Computed values

compound & symmetry & system & theory & result & lab value \\
\hline
orthorhombic Hf1 N3 Ti2 & Cmmm & interstitial H atom & r2SCAN & binding energy of one added H atom -2.00 eV; volume that one added H atom takes up 3.0 Å³; change of the cell's net moment with one H atom added 0.00 μB & - \\
hexagonal Mo1 S6 Ta3 & P6322 & - & r²SCAN+D4 & volume 17.6 Å³ per atom & - \\
rhombohedral Hf1 N2 Sn1 & R-3m & - & r2SCAN & magnetic moment 0.00 μB per atom & - \\
monoclinic Be3 Cd4 S8 Zn1 & Pc & - & r²SCAN+rVV10 & formation energy -0.95 eV per atom & - \\
tetragonal Al1 Pd3 & I4/mmm & - & r2SCAN & formation energy -0.61 eV per atom & - \\
monoclinic Cu2 Mo2 O8 Zn1(110) slab & P21/c & on: cation & r2SCAN & adsorption energy of H2O on a metal or metalloid ion -0.81 eV; adsorption energy of NH3 on a metal or metalloid ion -1.05 eV; adsorption energy of H2O on a metal or metalloid ion less that of NH3 0.24 eV & - \\
orthorhombic O8 Ta2 W1 & Cmmm & - & r2SCAN & magnetic moment 0.00 μB per atom & - \\
rhombohedral Bi16 Lu15 O48 Tl1 & R3 & - & r²SCANh & calculated band gap with spin-orbit coupling 3.64 eV; density 9.39 g/cm³; energy above competing phases 46 meV/atom & - \\
trigonal In2 N7 Ti6 & P-3m1 & - & r2SCAN & density 5.93 g/cm³; cohesive energy 5.97 eV/atom; states at Fermi level 0.32 per eV per atom & - \\
βII-trilithium vanadate & - & neutral O monovacancy, oxygen-rich environment & r²SCAN+rVV10 & formation energy 5.75 eV & - \\
B2 ScIr(111) slab & Pm-3m & - & r2SCAN & surface energy 2.32 J/m² & - \\
monoclinic titanium sesquisulfide (Ti2S3) & C2/m & - & r2SCAN & volume 17.4 Å³ per atom & - \\
tetragonal Ba1 Nd2 O5 Pd1 & P4/mbm & - & r²SCAN+rVV10 & volume 14.9 Å³ per atom & volume = 14.88 Å³/atom (diffraction) \\
triclinic K2 Mo7 S16 V1 & P1 & - & r2SCAN & largest atomic moment 0.60 μB; magnetisation 0.00 T; lead of parallel spins over the best other order -3 meV per magnetic atom & - \\
tetragonal Nb4 Si3 V1 & I4/mcm & - & r2SCAN & bulk modulus 199 GPa & - \\
monoclinic Ac3 Al1 O6 & P21/c & - & r2SCAN & bulk modulus 137 GPa & - \\